Calculated properties

* Ra2NH in P-3m1: r2SCAN+rVV10 average volume per atom 24.7 Å^3/atom
* LaAg(CO3)2 in C2/c: DFT-r2SCAN average volume per atom 13.7 Å^3/atom
* BiIr2Zr2As in Pm, No. 6: DFT-r2SCAN average volume per atom 20.7 Å^3/atom
* Al3Ag13 in Amm2, No. 38: DFT-r2SCAN average volume per atom 16.9 Å^3/atom
* AlRhLa in Pbcm, No. 57: DFT-r2SCAN average volume per atom 21.4 Å^3/atom
* MoLiF6 in C2/m, No. 12: r2SCAN+U average volume per atom 13.5 Å^3/atom
* CrB-type PtNd: DFT-r2SCAN average volume per atom 24.1 Å^3/atom; vs experiment: volume 23.51 Å³/atom (diffraction)
* Tl3K2Cl5 in C2/m, No. 12: r2SCAN+rVV10 average volume per atom 30.9 Å^3/atom